cadmium pyroborate (P-1) was studied in DFT-r2SCAN, where its ω_max equals 1504 cm^-1, its highest long-wavelength LO phonon frequency ωLO equals 1491 cm^-1, its average phonon wavenumber equals 498 cm^-1, its Debye temp. (from avg. phonon frequency) equals 955 K, its largest phonon band gap equals 196 cm^-1 and its vibrational energy at 0 K equals 92.6 meV per atom. Within r2SCAN+rVV10, Cs2Mg(SCN)4·2H2O (C2/c) is found to have an ω_max of 3742 cm^-1, a highest long-wavelength LO phonon frequency ωLO of 3742 cm^-1, an average phonon wavenumber of 661 cm^-1, a Debye temp. (from avg. phonon frequency) of 1267 K, a largest phonon band gap of 1374 cm^-1 and a vibrational energy at 0 K of 122.8 meV per atom. plutonium(IV) selenite (P21/c) was studied in DFT-r2SCAN, where its ω_max equals 858 cm^-1, its highest long-wavelength LO phonon frequency ωLO equals 857 cm^-1, its average phonon wavenumber equals 346 cm^-1, its Debye temp. (from avg. phonon frequency) equals 663 K, its largest phonon band gap equals 76 cm^-1 and its vibrational energy at 0 K equals 64.3 meV per atom. Zn2LiRbO3 (P42/mnm) was studied in DFT-r2SCAN, where its ω_max equals 635 cm^-1, its highest long-wavelength LO phonon frequency ωLO equals 635 cm^-1, its average phonon wavenumber equals 303 cm^-1, its Debye temp. (from avg. phonon frequency) equals 582 K, its largest phonon band gap equals 36 cm^-1 and its vibrational energy at 0 K equals 56.4 meV per atom. Within DFT-r2SCAN, trigonal kalsilite (AlKSiO4) is found to have an ω_max of 1130 cm^-1, a highest long-wavelength LO phonon frequency ωLO of 1130 cm^-1, an average phonon wavenumber of 457 cm^-1, a Debye temp. (from avg. phonon frequency) of 877 K, a largest phonon band gap of 210 cm^-1 and a vibrational energy at 0 K of 85.0 meV per atom. AlNi2Zr2Sb (I-42d) was studied in DFT-r2SCAN, where its ω_max equals 328 cm^-1, its average phonon wavenumber equals 198 cm^-1, its Debye temp. (from avg. phonon frequency) equals 381 K, its largest phonon band gap equals 22 cm^-1, its vibrational energy at 0 K equals 36.9 meV per atom and its specific heat at constant volume at 298 K equals 0.307 J/(g K). epsilon-cobalt metal (P4132) was studied in DFT-r2SCAN, where its ω_max equals 328 cm^-1, its average phonon wavenumber equals 191 cm^-1, its Debye temp. (from avg. phonon frequency) equals 366 K, its largest phonon band gap equals 0 cm^-1, its vibrational energy at 0 K equals 35.5 meV per atom and its specific heat at constant volume at 298 K equals 0.391 J/(g K). Experimentally, Co (P63/mmc) has a Debye temperature of 445 K (calorimetric, low-temperature limit). Ba2SrSeO6 (Fm-3m) was studied in DFT-r2SCAN, where its ω_max equals 725 cm^-1, its average phonon wavenumber equals 313 cm^-1, its Debye temp. (from avg. phonon frequency) equals 600 K, its largest phonon band gap equals 119 cm^-1, its vibrational energy at 0 K equals 58.2 meV per atom and its specific heat at constant volume at 298 K equals 0.371 J/(g K). Within DFT-r2SCAN, Ta7BiO19 (P-6c2) is found to have an ω_max of 992 cm^-1, an average phonon wavenumber of 369 cm^-1, a Debye temp. (from avg. phonon frequency) of 708 K, a largest phonon band gap of 24 cm^-1, a vibrational energy at 0 K of 68.7 meV per atom and a specific heat at constant volume at 298 K of 0.285 J/(g K). Within r2SCAN+U, TaHfCrO6 (P42nm) is found to have an ω_max of 837 cm^-1, an average phonon wavenumber of 379 cm^-1, a Debye temp. (from avg. phonon frequency) of 727 K, a largest phonon band gap of 28 cm^-1, a vibrational energy at 0 K of 70.5 meV per atom and a specific heat at constant volume at 298 K of 0.329 J/(g K). Within DFT-r2SCAN, Ba7Ti2Nb4O21 (R-3m) is found to have an ω_max of 857 cm^-1, a highest long-wavelength LO phonon frequency ωLO of 857 cm^-1, an average phonon wavenumber of 315 cm^-1, a Debye temp. (from avg. phonon frequency) of 603 K, a largest phonon band gap of 46 cm^-1 and a vibrational energy at 0 K of 58.5 meV per atom. delafossite CuSmO2 was studied in DFT-r2SCAN, where its ω_max equals 727 cm^-1, its highest long-wavelength LO phonon frequency ωLO equals 714 cm^-1, its average phonon wavenumber equals 285 cm^-1, its Debye temp. (from avg. phonon frequency) equals 547 K, its largest phonon band gap equals 142 cm^-1 and its vibrational energy at 0 K equals 53.0 meV per atom. scheelite-type potassium tetraoxorhenate(VII) was studied in DFT-r2SCAN, where its ω_max equals 999 cm^-1, its average phonon wavenumber equals 358 cm^-1, its Debye temp. (from avg. phonon frequency) equals 687 K, its largest phonon band gap equals 533 cm^-1, its vibrational energy at 0 K equals 66.6 meV per atom and its specific heat at constant volume at 298 K equals 0.393 J/(g K). Within DFT-r2SCAN, ZrMg2BiO6 (R3) (remark: may be too low, without LO-TO splitting) is found to have an ω_max of 666 cm^-1. tungsten(IV) telluride (P-6m2) was studied in r2SCAN+rVV10, where its ω_max equals 248 cm^-1, its average phonon wavenumber equals 145 cm^-1, its Debye temp. (from avg. phonon frequency) equals 278 K, its largest phonon band gap equals 20 cm^-1, its vibrational energy at 0 K equals 26.9 meV per atom and its specific heat at constant volume at 298 K equals 0.163 J/(g K). Experiment gives WTe2 (Pmn21) a Debye temperature of 134 K (from the heat capacity). Within r2SCAN+U, NiInO3 (Pnma) (remark: has imaginary modes; may be too low, without LO-TO splitting) is found to have an ω_max of 613 cm^-1. Within DFT-r2SCAN, Cu2BaF8 (C2) is found to have an ω_max of 690 cm^-1, a highest long-wavelength LO phonon frequency ωLO of 686 cm^-1, an average phonon wavenumber of 276 cm^-1, a Debye temp. (from avg. phonon frequency) of 529 K, a largest phonon band gap of 151 cm^-1 and a vibrational energy at 0 K of 51.2 meV per atom. Within r2SCAN+U, In2AlMoO6 (R3) is found to have an ω_max of 679 cm^-1, a highest long-wavelength LO phonon frequency ωLO of 669 cm^-1, an average phonon wavenumber of 371 cm^-1, a Debye temp. (from avg. phonon frequency) of 711 K, a largest phonon band gap of 17 cm^-1 and a vibrational energy at 0 K of 68.9 meV per atom. AlFe6Ge (P4/mmm) was studied in DFT-r2SCAN, where its ω_max equals 373 cm^-1, its average phonon wavenumber equals 219 cm^-1, its Debye temp. (from avg. phonon frequency) equals 420 K, its largest phonon band gap equals 37 cm^-1, its vibrational energy at 0 K equals 40.8 meV per atom and its specific heat at constant volume at 298 K equals 0.415 J/(g K). PbFCl-type barium fluoride iodide was studied in r2SCAN+rVV10, where its ω_max equals 309 cm^-1, its highest long-wavelength LO phonon frequency ωLO equals 309 cm^-1, its average phonon wavenumber equals 127 cm^-1, its Debye temp. (from avg. phonon frequency) equals 244 K, its largest phonon band gap equals 51 cm^-1 and its vibrational energy at 0 K equals 23.6 meV per atom. Within DFT-r2SCAN, Ba2CO3F2 (Pbcn) is found to have an ω_max of 1510 cm^-1, a highest long-wavelength LO phonon frequency ωLO of 1510 cm^-1, an average phonon wavenumber of 381 cm^-1, a Debye temp. (from avg. phonon frequency) of 731 K, a largest phonon band gap of 358 cm^-1 and a vibrational energy at 0 K of 70.9 meV per atom. Mn2SrS4 (Fdd2) was studied in DFT-r2SCAN (remark: may be too low, without LO-TO splitting), where its ω_max equals 369 cm^-1. Mn2Sr2BaSi4O14 (C2) was studied in r2SCAN+U, where its ω_max equals 1076 cm^-1, its highest long-wavelength LO phonon frequency ωLO equals 1076 cm^-1, its average phonon wavenumber equals 437 cm^-1, its Debye temp. (from avg. phonon frequency) equals 838 K, its largest phonon band gap equals 136 cm^-1 and its vibrational energy at 0 K equals 81.2 meV per atom. ScMnBa2Te5 (Cmc21) was studied in r2SCAN+rVV10, where its ω_max equals 224 cm^-1, its average phonon wavenumber equals 103 cm^-1, its Debye temp. (from avg. phonon frequency) equals 198 K, its largest phonon band gap equals 26 cm^-1, its vibrational energy at 0 K equals 19.2 meV per atom and its specific heat at constant volume at 298 K equals 0.216 J/(g K). Ba2Bi2S5 (C2/m) was studied in r2SCAN+rVV10, where its ω_max equals 305 cm^-1, its highest long-wavelength LO phonon frequency ωLO equals 285 cm^-1, its average phonon wavenumber equals 135 cm^-1, its Debye temp. (from avg. phonon frequency) equals 260 K, its largest phonon band gap equals 0 cm^-1 and its vibrational energy at 0 K equals 25.2 meV per atom. Within r2SCAN+rVV10, In2AsP (I-42d) is found to have an ω_max of 334 cm^-1, a highest long-wavelength LO phonon frequency ωLO of 334 cm^-1, an average phonon wavenumber of 177 cm^-1, a Debye temp. (from avg. phonon frequency) of 339 K, a largest phonon band gap of 69 cm^-1 and a vibrational energy at 0 K of 32.9 meV per atom. Within DFT-r2SCAN, GaRuFeNb (F-43m) (remark: may be too low, without LO-TO splitting) is found to have an ω_max of 280 cm^-1. Ba2MgSb2 (Ibam) was studied in r2SCAN+rVV10, where its ω_max equals 269 cm^-1, its average phonon wavenumber equals 112 cm^-1, its Debye temp. (from avg. phonon frequency) equals 214 K, its largest phonon band gap equals 80 cm^-1, its vibrational energy at 0 K equals 20.7 meV per atom and its specific heat at constant volume at 298 K equals 0.223 J/(g K). barium zinc oxide (Cmcm) was studied in DFT-r2SCAN, where its ω_max equals 661 cm^-1, its highest long-wavelength LO phonon frequency ωLO equals 661 cm^-1, its average phonon wavenumber equals 245 cm^-1, its Debye temp. (from avg. phonon frequency) equals 470 K, its largest phonon band gap equals 0 cm^-1 and its vibrational energy at 0 K equals 45.6 meV per atom. AlCu (Pmma) was studied in DFT-r2SCAN, where its ω_max equals 391 cm^-1, its average phonon wavenumber equals 209 cm^-1, its Debye temp. (from avg. phonon frequency) equals 400 K, its largest phonon band gap equals 30 cm^-1, its vibrational energy at 0 K equals 38.8 meV per atom and its specific heat at constant volume at 298 K equals 0.501 J/(g K). Cu3FeS4 (P-43m) was studied in DFT-r2SCAN, where its ω_max equals 364 cm^-1, its average phonon wavenumber equals 208 cm^-1, its Debye temp. (from avg. phonon frequency) equals 400 K, its largest phonon band gap equals 69 cm^-1, its vibrational energy at 0 K equals 38.8 meV per atom and its specific heat at constant volume at 298 K equals 0.482 J/(g K). Within r2SCAN+rVV10, Al2Ag2Te3Se (C2) is found to have an ω_max of 356 cm^-1, a highest long-wavelength LO phonon frequency ωLO of 354 cm^-1, an average phonon wavenumber of 151 cm^-1, a Debye temp. (from avg. phonon frequency) of 289 K, a largest phonon band gap of 121 cm^-1 and a vibrational energy at 0 K of 28.0 meV per atom.